{"formula": "HgZnBO3", "sg": "Cm", "xc": "HSE", "calculated Eg [eV]": 3.73}
{"formula": "RbNaS", "sg": "#129", "xc": "DD-RSH-CAM with spin-orbit coupling", "calculated Eg [eV]": 4.73}
{"formula": "KAuS", "sg": "#63", "xc": "HSE", "calculated Eg [eV]": 3.08}
{"formula": "Tl4GeO4", "sg": "I41/a", "xc": "r²SCAN", "calculated Eg [eV]": 2.13}
{"formula": "LaSbF6", "sg": "Amm2", "xc": "r2SCAN+rVV10", "calculated Eg [eV]": 5.12}
{"formula": "Hg3Te2Cl2", "sg": "#199", "xc": "HSE", "calculated Eg [eV]": 2.78, "measured": "band gap = 2.6 eV"}
{"formula": "V2O5", "sg": "#11", "xc": "r2SCAN+rVV10", "calculated Eg [eV]": 2.40, "measured": "V2O5 (layered bulk V2O5, Pmmn): optical gap = 2.35 eV (optical measurement from earlier literature)"}
{"formula": "Mg2MnAs2", "sg": "P-3m1", "xc": "HSE", "calculated Eg [eV]": 1.11}
{"formula": "KLiZnO2", "sg": "I-4m2", "xc": "HSE", "calculated Eg [eV]": 3.95}
{"formula": "HoBi2O4I", "sg": "P4/mmm", "xc": "HSE", "remark": "4f levels left out", "calculated Eg [eV]": 2.17}
{"formula": "Ag2PdCl6", "sg": "#162", "xc": "r²SCAN", "calculated Eg [eV]": 0.38}
{"formula": "Zr5P3Te4", "sg": "#164", "xc": "r2SCAN+rVV10", "calculated Eg [eV]": 0.00}
{"formula": "La2WO6", "sg": "#121", "xc": "HSE", "calculated Eg [eV]": 5.60}
{"formula": "Sr2H2(BH4)I", "sg": "Pmm2", "xc": "HSE", "calculated Eg [eV]": 4.53}
{"formula": "Cu2ScS4", "sg": "#164", "xc": "r²SCAN", "calculated Eg [eV]": 0.00}
{"formula": "LaPS4", "sg": "#14", "xc": "r2SCAN+rVV10", "calculated Eg [eV]": 2.40}